First-principles data

Compound; Space group; Case; Theory; Volume per atom [Å³/atom]; experiment
TiHf2TaSi4; Pmmm; -0.75% uniaxial strain along [100]; PBEsol; 15.8; -
TiS; P-6m2; -; vdW-DF-cx; 14.6; TiS (R-3m): volume = 14.86 Å³/atom (diffraction)
Cu3AgNb4O12; P1; under 5 GPa pressure; PBEsol; 10.9; -
LiMgPt3Si; R3m; -; PET-OMAD-S (machine-learned potential); 15.5; -
SrZn4Sb4; I4/m; -; PBEsol; 22.8; -
MoN; P6_3/mmc; -1.5% isotropic strain within the (11-20) plane; r²SCAN; 9.8; unstrained MoN (P63mc): volume = 10.01 Å³/atom (diffraction)
LiTiIrSi; F-43m; -; MACE-MPA-0 (machine-learned potential); 13.6; -
BiSb5Se6Te3; P3m1; -; r2SCAN+D3(BJ); 29.1; -
Au5Zn4Ge; P4/mmm; under 16 GPa pressure; PBEsol; 14.4; -
ScAgAlSn; Pmmm; -; HSE12s; 19.6; -
tetragonal TiIr; -; -1.6% axial strain in the [001] direction; WC; 14.6; unstrained TiIr (P4/mmm): volume = 14.74 Å³/atom (diffraction)
Ta4MoRuC2N4; Cm; +1.5% biaxial strain in the (001) plane; PBEsol; 11.4; -